Computed values

formula, space group, method, remark, mean atomic volume [Å3/atom], lab value
C, "R-3m, no. 166", rev-vdW-DF2, -, 9.0, "C (Fd-3m): volume = 5.67 Å³/atom (313 K, diffraction)"
BaBrCl, "P4/nmm, no. 129", DFT (PBE), -, 33.3, -
CoFe2Ni2Pt3, "Fmm2, no. 42", PET-OMat-S (machine-learned potential), -, 13.1, -
NiSiTa, "F-43m, no. 216", PET-OMat-S (machine-learned potential), -, 15.1, -
ReSiTi, "P-62m, no. 189", PET-OMat-S (machine-learned potential), -, 14.5, -
ordered Si0.25Ge0.75C, "P-43m, no. 215", r2SCAN+D3(BJ), -, 11.5, -
CrO6W, "Pmm2, no. 25", LDA+U, doubtful, 12.8, -
Ga2Li3, "R-3m, no. 166", DFT (PBE), -, 15.5, volume = 15.30 Å³/atom (diffraction)
Li2O, Fm-3m, rigid-ion Morse (force field), -, 8.2, volume = 8.23 Å³/atom (diffraction)
As3Cl3Mn2P2, "P31m, no. 157", rev-vdW-DF2, -, 21.1, -
Al6AsP5, "P31m, no. 157", SevenNet-l3i5 (machine-learned potential), -, 21.2, -
AlBIn2P4, "Cm, no. 8", DFT (r2SCAN), -, 20.5, -
STi, "P-6m2, no. 187", SevenNet-0 (machine-learned potential), -, 14.8, STi (R-3m): volume = 14.86 Å³/atom (diffraction)
GaGeSr, "P-6m2, no. 187", DFT (PBEsol), -, 24.1, -
ordered Zn0.25Cd0.75Te0.25Se0.5S0.25, "Cm, no. 8", Stillinger-Weber (force field), -, 27.1, -
AuPdSn8, "C222, no. 21", MACE-MPA-0 (machine-learned potential), -, 25.4, -
ZnCdTe2, P-4m2, DFT (r2SCAN), -, 31.8, -
FeOCl-type BrNZr, -, DFT (LDA), -, 20.3, volume = 21.37 Å³/atom (diffraction)
AlAsO4, "I-4, no. 82", MACE-MPA-0+D3(BJ) (machine-learned potential), -, 16.6, "AlAsO4 (P3121): volume = 13.63 Å³/atom (293 K, diffraction)"
ordered GeSe0.5Te0.5, "Pmc21, no. 26", r2SCAN+rVV10, -, 26.2, -
MgZnSnSiO6, R3, rigid-ion Morse (force field), -, 10.2, -
Td-Te2W, -, r2SCAN+rVV10, -, 26.3, -
Pb5S4Se, C2/m, PET-OMat-S (machine-learned potential), -, 27.6, -
CuH6NaZn2, "Fm-3m, no. 225", PET-OMat-S (machine-learned potential), -, 9.3, -